Computed values

CHGNet 0.3.0 (machine-learned potential) run on L12 Ni3Ga finished: atomic volume = 11.4 Å³/atom
MACE-MPA-0 (machine-learned potential) run on ZrSiO4 (space group Pmc2_1, orthorhombic) finished: atomic volume = 17.9 Å³/atom [experiment: ZrSiO4 (I41/amd): volume = 10.94 Å³/atom (diffraction)]
DFT (LDA) run on tungstenite (WS2) (space group P6_3/mmc, hexagonal) finished: atomic volume = 16.9 Å³/atom [experiment: volume = 17.68 Å³/atom (diffraction)]
EAM (force field) run on CoPt3Al6 (space group P3m1, trigonal), +1.6% (0001) biaxial strain finished: atomic volume = 16.2 Å³/atom